We ran rMS-RPBEl on YCo4Ga (space group F-43m) (-3% uniaxial strain along [001]) and found that its cell volume per atom is 13.8 Å³ per atom.

When NaMg$_2$InSeS$_3$ (space group Cm) is calculated with DFT (PBEsol), the electron effective mass is 0.25 mₑ.

We ran HSE06 hybrid DFT on dimanganese arsenide (space group P4/nmm) and found that its cell volume per atom is 17.8 Å³ per atom. In the lab, Mn2As (P4/nmm) shows a volume of 14.86 Å³/atom (diffraction).

We ran vdW-DF2 on Pb$_2$SSe (space group I4$_1$/amd) (at 2 gigapascals) and found that its cell volume per atom is 29.9 Å³ per atom.

When V$_4$In$_3$ (space group P6/mmm) is calculated with HSE03 (remark: not the ground state; doubtful), the average DOS within approximately ±0.2 eV of the Fermi level is 0.790 states/eV per atom.

We ran HSE06+D3 on CH4 (space group I-43m) (remark: doubtful: two programs disagree under rev-vdW-DF2) and found that its theoretical electronic band gap is 9.45 eV.

When Ga$_4$PAs$_3$ (space group P3m1) is calculated with PET-OMat-S (machine-learned potential), the ΔH$_f$ is -0.34 eV atom⁻¹.

We ran PET-OMAD-S+D3(BJ) (machine-learned potential) on Zr$_3$SeS$_5$ (space group R3) (-0.5% biaxial strain parallel to (0001)) and found that its cell volume per atom is 20.7 Å³ per atom.